Simulation summary

* Al4Ag (R-3m, No. 166): r²SCAN ρ_calc 4.43 g/cc, formation energy with respect to competing phases 10 meV atom⁻¹, atomization energy per atom 3.45 eV/atom, density of states at the Fermi energy 0.30 per eV per atom
* Ba2CeMnO5 (Pnma): r2SCAN+U B0 98 GPa
* chalcopyrite zinc silicon arsenide, light: sun, lifetime: 1, gap: HSE06, bands: semilocal: AMSET (on r2SCAN's bands) electron mobility (μe) of the cell's absorber 496.4 cm2/V·s, hole mobility μp in the solar cell 462.2 cm2/V·s
* Ga2Te2Se (Imm2, No. 44): AFQMC on the volume (with the RPA's size correction and r2SCAN+rVV10's curve) B0 (AFQMC) 29.9 GPa, AFQMC equilibrium volume 29.17 Å³/atom [experimental value: Ga2Te2Se (defect zincblende, aperiodic 2D vacancy structures, F-43m): bulk modulus 38 GPa (powder, 300 K, high-pressure X-ray diffraction in diamond anvil cell)]
* MgP4 (magnesium tetraphosphide) (P2_1/c, No. 14): derived from G0W0 from HSE06 ΔEg (G₀W₀ − HSE06) 0.32 eV
* Al3FeTc2 (Pmmm, No. 47), (012) facet: r²SCAN surface formation energy 2.1 J/m^2
* Be2CdSe3 (Fdd2, No. 43): HSE06, with r2SCAN's spin-orbit correction calculated band gap Eg in the photovoltaic cell 3.29 eV
* As2Te5 (Fdd2, No. 43): diffusion Monte Carlo on cohesion (with LDA's fixed nodes) DMC atomization energy per atom 2.37 eV/atom
* CaCo2Ni3 (Cmmm): PBEsol+DMFT at 600 K with a fixed double counting share of the density of states projected onto magnetic ions at the poorer gap edge in dynamical mean-field theory (0 if there is no gap or a wide band sets it) 0.00 %, mean persistent Co moment (DMFT) 0.95 Bohr magnetons
* NiScH3 (Cmcm, No. 63): r²SCAN E_f -0.5 eV/atom
* Ga3Ir (P4_2/mnm, No. 136), compare: mixture: RPBE against the same mixture relaxed again ΔE_RPBE vs. competing-phase mixture 10 meV atom⁻¹
* MnKCs2F6 (I4/mmm, No. 139): derived from the RPA on the spins' coupling (on r2SCAN+U's orbitals) RPA energy of the ferromagnetic state relative to the most stable antiparallel order 0.1 meV per magnetic atom
* NbHf3C4 (R-3m, No. 166): the RPA on the bulk modulus (on r2SCAN's orbitals) bulk modulus in the random-phase approximation 268 GPa
* AuAl (Pnma): r²SCAN rigidity modulus 28 GPa, E 78 GPa
* brownmillerite In2Sr2O5 (Ima2, No. 46): r²SCAN E_f -2.4 eV/atom
* FeGe3 (Cmce): r²SCAN atomic volume 16 Å³/atom
* zinc-blende InAs (F-43m): r2SCAN+rVV10 B0 60 GPa [experimental value: bulk modulus 58 GPa (300 K)]
* GaCoTb (Pnma, No. 62): r²SCAN (remark: 4f moments left out) maximum on-site magnetic moment 1.05 Bohr magnetons, magnetisation μ0M 0.00 T, unsigned degree of spin polarisation at EF 0.00 %, magnetic energy difference ΔE = E_other − EFM (lowest-energy other order) -30 meV per magnetic atom
* AgLi2F5 (C2/m, No. 12), (11-2) facet: r²SCAN (remark: may be polar) surface formation energy 0.3 J/m^2
* FeAl (iron monoaluminide) (P4/mmm, No. 123), (110) facet: r²SCAN surface formation energy 1.8 J/m^2
* CoLa2CaO6 (P2_1/c, No. 14): r2SCAN+rVV10 atomic volume 13 Å³/atom
* half-Heusler NiScSb: the relaxation of a second structure type (r2SCAN) Eg(ZrBeSi-type) − Eg(original phase) at the DFT level -0.36 eV, change in volume ΔV/V0 upon adopting the ZrBeSi prototype structure -1.0 %
* Y5Ti3N8 (R-3m): r²SCAN atomic volume 12 Å³/atom
* layered perovskite Sr2RuO4 (I4/mmm): r²SCAN atomic volume 14 Å³/atom [experimental value: volume 13.64 Å³/atom (diffraction)]
* AlCd2AgSe4 (I-42m, No. 121): r²SCAN E_f -0.8 eV/atom
* Sc2Se2S (Fddd, No. 70), light: lamp, lifetime: 1, gap: HSE06, bands: semilocal: a photovoltaic cell's simulation (drift-diffusion, with HSE06's gap and AMSET on r2SCAN's bands) power conversion efficiency under lamp illumination 2.65 %, open-circuit voltage under lamp illumination 0.41 V, short-circuit current density Jsc normalized to lamp irradiance 99 mA/W, J–V curve fill factor under lamp irradiation 65 %
* β-Ti3Au (Pm-3n): r²SCAN E_f -0.4 eV/atom
* Hg3KCs4F12 (Im-3m, No. 229), (210) facet: r²SCAN surface formation energy 0.4 J/m^2
* AuTh3C (Cmcm, No. 63): r²SCAN ρ_calc 12.16 g/cc, formation energy with respect to competing phases -18 meV atom⁻¹, atomization energy per atom 6.28 eV/atom, density of states at the Fermi energy 0.74 per eV per atom
* SrCrF4 (I4/mcm): r2SCAN+U rigidity modulus 30 GPa, E 79 GPa
* monoclinic yttrium oxyhydroxide: HSE06 calculated VBM–CBM gap 5.8 eV
* CuAlTe2 (I-42d): r2SCAN+rVV10 atomic volume 27 Å³/atom